First-principles data

Compound & Space group & Method & Calculated E_g [eV] & measured \\
\hline
Ba4N2BrF & R-3m & r2SCAN+rVV10 & 1.2 & - \\
Rb2(N3)Cl & C2/m & r2SCAN+rVV10 & 4.7 & - \\
Rb3V5O14 & P31m & HSE06 & 3.5 & - \\
K2NaVO4 & P2_1/m & HSE06 & 5.6 & - \\
Tl3BS3 & P2_1/m & HSE06 & 1.5 & - \\
Ca2BeN2 & I4/mmm & HSE06 & 2.0 & - \\
LiBeSnF5 & C2/m & r2SCAN+rVV10 & 2.8 & - \\
delta-BIBO & - & HSE06 & 5.4 & BiB3O6 (C2): band gap = 4.55 eV (single crystal) \\